Computed values

HSE06 predicts that Hf2ZrS6 [Cm] (+2% uniaxial strain along [100]) has a calculated band gap E$_g$ of 1.80 eV. PBEsol predicts that orthorhombic InAl$_3$P$_3$As [Pmm2, #25] ((001) plane strained biaxially by +0.75%) has a calculated band gap E$_g$ of 1.34 eV. HSE06 gives hexagonal LaPtAs [P$\bar{6}$m2, #187] a calculated band gap E$_g$ of 0.00 eV. DD-PBE0 gives NbCoPb [F-43m] a calculated band gap E$_g$ of 1.12 eV. PBEsol+DMFT predicts that rhombohedral Hf$_3$NbN$_3$ [R3m, #160] has a calculated band gap E$_g$ of 0.00 eV. Measurements on GaAl3N4 (alloy, P63mc) find a band gap of 5.2 eV (film, doped, 295 K, photoluminescence). HSE06 gives GaAl3N4 [Cm] (-1.5% biaxial strain in the (001) plane, other dimensions held) a calculated band gap E$_g$ of 5.16 eV. vdW-DF2 gives orthorhombic GaAl$_5$Sb$_6$ [C222, #21] a calculated band gap E$_g$ of 0.96 eV. PBEsol predicts that CdHgZn2Te4 [Amm2] has a calculated band gap E$_g$ of 0.34 eV.